1. 2H-niobium disulphide (space group P6$_3$/mmc), at 8 GPa: GFN1-xTB (tight binding) near-Fermi-level density of states (DOS, window half-width ≈ 0.2 eV) 1.262 states/eV per atom
2. rock salt magnesia, +0.75% uniaxial strain along [110]: PBE V/N 10 A^3/atom; vs measured: unstrained MgO (Fm-3m): volume = 9.34 Å³/atom (diffraction)
3. RuNiGe$_2$ (space group P4/mmm): SevenNet-l3i5 (machine-learned potential) c$_{44}$ 21.10 GPa, ν (Hill average) 0.438, v$_L$ (polycrystal) 4.520 km/s, transverse acoustic velocity v$_T$ in polycrystalline form 1.502 km/s, Debye temperature Θ$_D$ from the average sound velocity 214.7 K
4. In$_2$Ga$_3$AlSb$_6$ (space group P3m1): SevenNet-0 (machine-learned potential) c$_{44}$ 13.17 GPa, ν (Hill average) 0.346, Vickers hardness (empirical model) 2.049 GPa, v$_L$ (polycrystal) 3.349 km/s, transverse acoustic velocity v$_T$ in polycrystalline form 1.624 km/s, Debye temperature Θ$_D$ from the average sound velocity 170.8 K